Simulation summary

AM05 predicts that InAlN2 [R3m] has a calculated direct band gap of 0.516 eV. When Al0.5In0.5N (alloy, wurtzite, P63mc) is measured, the optical gap is 2.56 eV (film, sputtered on sapphire, degenerate n-type 10^20-10^21 cm-3, Burstein-Moss shifted).
r²SCAN+D3(BJ)-ATM gives Rb2PdTeSe [Imm2] a calculated direct band gap of 1.515 eV.
HSEsol predicts that Al5Sb3Se3 [Pmm2] has a calculated direct band gap of 1.409 eV.
TASK gives KYS2 [P6_3/mmc] a calculated direct band gap of 4.348 eV.
GW (G0W0@r²SCAN) predicts that Ag2ZnO4 [I4_1/a] has a calculated direct band gap of 1.935 eV.
r²SCAN predicts that Mg5Se2Te3 [R3m] has a calculated direct band gap of 2.415 eV.
HSE gives BeZn2O3 [Imm2] a calculated direct band gap of 3.560 eV.
HSE06+D3(BJ) predicts that InTe [R-3m] has a calculated direct band gap of 0.938 eV. In experiments on InTe (tetragonal TlSe-type, I4/mcm), the band gap is 0.4 eV (77 K, scanning tunnelling spectroscopy).
GGA-PBEsol predicts that InAl2P3 [P3m1] (-0.5% biaxial strain in the (0001) plane) has a calculated direct band gap of 1.832 eV.
HSE06+D3 predicts that AgH4MoNO4 [I-4] has a calculated direct band gap of 4.922 eV.
HSE predicts that Y2ScGaN4 [R3m] has a calculated direct band gap of 2.440 eV.
PBE0 gives In5P3As2 [I-4m2] a calculated direct band gap of 1.355 eV. In the lab, In5P3As2 (alloy, F-43m) shows a band gap of 0.93 eV (film, 4 K, photoluminescence).